half-Heusler MgPtSb (space group F-43m); sX-LDA; calculated band gap 0.0 eV
PbZnTe2 (space group P3m1); r2SCAN; calculated band gap 0.5 eV
MoW3 (space group Immm), +2% isotropic strain within the (010) plane; r²SCAN+SOC; calculated band gap 0.0 eV
β-gallium(III) oxide (space group C2/m), +2% uniaxial deformation along [010], cell otherwise fixed; evGW0@r²SCAN; calculated band gap 4.5 eV [lab value: unstrained Ga2O3 (β, C2/m): band gap 4.85 eV]
Al2BP3 (space group P3m1); M06; calculated band gap 2.6 eV
Al2GaIn3N6 (space group P3m1), +1.2% isotropic strain within the (0001) plane; r²SCAN+D3(BJ)-ATM; calculated band gap 0.9 eV
C2Mo2V (space group R-3m); PBEsol; calculated band gap 0.0 eV
antifluorite rubidium monoxide (space group Fm-3m); AM05; calculated band gap 1.6 eV
HNTi (space group F-43m), under +1.5% shear between [001] and [110]; LDA; calculated band gap 0.2 eV
GaPSe4 (space group P-42c), under 0.5 GPa pressure; HSE06+D3; calculated band gap 2.4 eV
BiGe2SbSe5 (space group Cm), +1% uniaxial deformation along [100], cell otherwise fixed; evGW@r²SCAN; calculated band gap 0.4 eV
CdPb3Se2Te2 (space group R3m); GW (G0W0 from r²SCAN); calculated band gap 0.9 eV
PRuY (space group P-62m); PBEsol; calculated band gap 0.0 eV
PbSeSn3Te3 (space group Amm2); HSE06; calculated band gap 0.2 eV
CsGa2KPb2 (space group P4mm); HSE06 (remark: doubtful: it relaxed to a cell whose proportions differ from the given one's by over 8%); calculated band gap 0.0 eV
Al2In2NP3 (space group Amm2); HISS; calculated band gap 0.5 eV
Cl2Li5N (space group R-3m); optB88-vdW; calculated band gap 2.1 eV
NaLiCdTiO4 (space group I-4); PBEsol+U; calculated band gap 2.8 eV
Al4Cu2Fe (space group I4/mmm); PBEsol+DMFT; calculated band gap 0.0 eV
CN2OZr4 (space group P2/m); HSE12s; calculated band gap 0.0 eV
Ti4Ga3 (space group P6/mmm); r²SCAN+D3(BJ); calculated band gap 0.0 eV
1T-HfS2 (space group P-3m1), +1% uniaxial strain along [1-100]; HSE06+D3(BJ); calculated band gap 1.8 eV [lab value: unstrained HfS2 (1T octahedral layered, P-3m1): band gap 1.96 eV]
AuF6Fe (space group R-3); PBE0; calculated band gap 3.4 eV
ClS3Tl (space group R3m); PBEsol; calculated band gap 1.5 eV
HfRh2Zn (space group Pmmm); HSE06; calculated band gap 0.0 eV
BCu6Mg2 (space group Fm-3m); rSCAN; calculated band gap 0.0 eV
InN2Sc (space group P4/nmm), +0.75% isotropic strain within the (001) plane; TPSSh; calculated band gap 1.2 eV
GaLaSe2 (space group P2_1), under 1 GPa pressure; HISS+SOC; calculated band gap 1.3 eV
Ru3TaW (space group Cmcm); HSE06; calculated band gap 0.0 eV
cubic dicalcium stannide (space group Fm-3m), +2% uniaxial deformation along [001]; DD-RSH-CAM; calculated band gap 0.9 eV [lab value: unstrained Ca2Sn (Pnma): band gap 0.9 eV (298 K)]
rhombohedral potassium niobate (space group R3m); HSEsol; calculated band gap 3.6 eV
Cd2PbS3 (space group Imm2), +3% uniaxial deformation along [001]; r2SCAN; calculated band gap 2.0 eV